Computed values

Within DFT-r2SCAN, a neutral F self-interstitial in CdMgRb2F6 [Fm-3m] (simulation box of 30 atoms) is found to have a calculated maximum gap around the Fermi energy of 4.315 eV and a calculated HOMO-LUMO gap of 1.665 eV.
Within DFT-HSE06, Mo substituting for As in BaMg2As2O8 [R-3] (1 in 8) is found to have a calculated maximum gap around the Fermi energy of 3.563 eV, a calculated HOMO-LUMO gap of 1.902 eV, a net spin magnetic moment per cell of 1 μ_B and a largest atomic spin magnetic moment of 0.772 μ_B.
Si substituting for Ge in chalcopyrite CdGeAs2 [I-42d] (1 in 8) was studied in DFT-HSE06, where its calculated maximum gap around the Fermi energy equals 0.558 eV and its calculated HOMO-LUMO gap equals 0.558 eV. When undoped CdGeAs2 (I-42d) is measured, the band gap is 0.53 eV.
Within r2SCAN+D3(BJ), Al3Ga5P2As6 [Pm] is found to have a calculated maximum gap around the Fermi energy of 1.497 eV and a calculated HOMO-LUMO gap of 1.497 eV.
A neutral missing Te atom (site 7 of 10) in Zn8CdMgTe10 [P1] (simulation box of 40 atoms) was studied in DD-r2SCANH, where its calculated maximum gap around the Fermi energy equals 2.188 eV and its calculated HOMO-LUMO gap equals 2.188 eV.
Within DFT-HSE06, IrBa2O4 [P4/mmm] (remark: not the ground state) is found to have a calculated maximum gap around the Fermi energy of 1.687 eV, a calculated HOMO-LUMO gap of 1.687 eV and a largest atomic spin magnetic moment of 1.425 μ_B. As measured, IrBa2O4 (I4/mmm) has a band gap of 0.11 eV (film, 295 K, optical absorption edge) and an ordered moment of 0.34 μB (for Ir, muon spin rotation).
Within DFT-HSE06, PbHfO3 (lead hafnate) [P-1] is found to have a calculated maximum gap around the Fermi energy of 3.328 eV and a calculated HOMO-LUMO gap of 3.328 eV. In experiments on PbHfO3 (perovskite, Pbam), the band gap is 3.4 eV (optical measurement).
Within DFT-r2SCAN, a neutral In vacancy (site 2 of 2) in SrIn2SnO6 [R3] (40-atom cell) is found to have a calculated maximum gap around the Fermi energy of 2.023 eV and a calculated HOMO-LUMO gap of 0.017 eV.
A neutral Ca-on-Sr antisite in Sr3CaO4 [Pm-3m] (32-atom cell) was studied in DFT-r2SCAN, where its calculated maximum gap around the Fermi energy equals 3.840 eV and its calculated HOMO-LUMO gap equals 3.840 eV.
post-perovskite MgGeO3 [Cmcm] was studied in DFT-HSE06, where its calculated maximum gap around the Fermi energy equals 4.804 eV and its calculated HOMO-LUMO gap equals 4.804 eV. When MgGeO3 (Pbca) is measured, the optical gap is 5.68 eV (polycrystal, 295 K, diffuse reflectance).
Within DFT-HSE06, Cd incorporated on the Tl sublattice in TaTlF6 [R-3] (1 in every 4 substituted) is found to have a calculated maximum gap around the Fermi energy of 3.125 eV, a calculated HOMO-LUMO gap of 1.176 eV, a net spin magnetic moment per cell of 1 μ_B and a largest atomic spin magnetic moment of 0.440 μ_B.
Within DFT-HSE06, a neutral Zn vacancy (site 2 of 3) in Zn3AsCl3 [Pm] (28-atom cell) is found to have a calculated maximum gap around the Fermi energy of 1.998 eV and a calculated HOMO-LUMO gap of 1.998 eV.
Within DFT-PBEsol, K incorporated on the Sc sublattice in thortveitite-type scandium disilicate (1 in every 6 substituted) is found to have a calculated maximum gap around the Fermi energy of 4.441 eV and a calculated HOMO-LUMO gap of 0.037 eV.
Fe substituting for Ni in La2NiPtO6 [C2/m] (1 in 4) was studied in SOGGA (remark: not the ground state), where its calculated maximum gap around the Fermi energy equals 0.273 eV and its calculated HOMO-LUMO gap equals 0.000 eV.
Within SCAN+rVV10, P incorporated on the Se sublattice in Al2GeSe [I-42d] (1 in every 10 substituted) is found to have a calculated maximum gap around the Fermi energy of 1.389 eV and a calculated HOMO-LUMO gap of 0.000 eV.
Within DFT-HSE06, Zn2Cd4Mg2PTe7 [Cm] (two widely spaced dopants) is found to have a calculated maximum gap around the Fermi energy of 1.831 eV and a calculated HOMO-LUMO gap of 0.000 eV.
Within HISS, As incorporated on the S sublattice in CdAuKS2 [P2/c] (1 in every 12 substituted) is found to have a calculated maximum gap around the Fermi energy of 1.524 eV, a calculated HOMO-LUMO gap of 1.509 eV, a net spin magnetic moment per cell of 1 μ_B and a largest atomic spin magnetic moment of 0.339 μ_B.
A neutral missing F atom (4-fold site) in RbCsTeF6 [P3] (simulation box of 27 atoms) was studied in DFT-HSE06, where its calculated maximum gap around the Fermi energy equals 2.330 eV, its calculated HOMO-LUMO gap equals 2.330 eV, its net spin magnetic moment per cell equals 1 μ_B and its largest atomic spin magnetic moment equals 0.235 μ_B.
Within B3LYP, WCl4 (tungsten tetrachloride) [C2/m] (remark: doubtful) is found to have a calculated maximum gap around the Fermi energy of 1.536 eV.
Within r2SCAN0, Na incorporated on the Hf sublattice in hafnon (hafnium orthosilicate) (1 in every 6 substituted) is found to have a calculated maximum gap around the Fermi energy of 4.329 eV, a calculated HOMO-LUMO gap of 0.000 eV, a net spin magnetic moment per cell of 3 μ_B and a largest atomic spin magnetic moment of 0.455 μ_B. Measurements on undoped HfSiO4 (amorphous) find a band gap of 6.0 eV.
Li2NbVSe4 [P-6m2] was studied in GW (G₀W₀@PBEsol), where its calculated maximum gap around the Fermi energy equals 0.714 eV and its calculated HOMO-LUMO gap equals 0.714 eV.
Within TPSSh, a neutral Cu interstitial in BaCrSeO6 [C2] (27-atom cell) (remark: doubtful) is found to have a calculated maximum gap around the Fermi energy of 1.272 eV, a calculated HOMO-LUMO gap of 1.272 eV, a net spin magnetic moment per cell of 7 μ_B and a largest atomic spin magnetic moment of 2.775 μ_B.
Within DFT (LDA), a neutral missing O atom (next to 3 Sc and 1 Y) in Sc2Y4O9 [C2/m] (simulation box of 30 atoms) is found to have a calculated maximum gap around the Fermi energy of 2.456 eV and a calculated HOMO-LUMO gap of 1.074 eV.
Within ωB97X, La substituting for Y in YF3 [P-3c1] (1 in 6) is found to have a calculated maximum gap around the Fermi energy of 15.45 eV and a calculated HOMO-LUMO gap of 15.45 eV.